DFT results

Formula & Space group & Method & Remark & V/N [Å^3/atom] & experimental value \\
\hline
ordered MnAlSi$_{0.75}$Ge$_{0.25}$ & I4mm & GGA-PBEsol & - & 13.8 & - \\
CO$_{2}$ & Pnma & r2SCAN+D3(BJ) & doubtful & 14.0 & CO2 (Pa-3): volume = 14.82 Å³/atom (150 K, diffraction) \\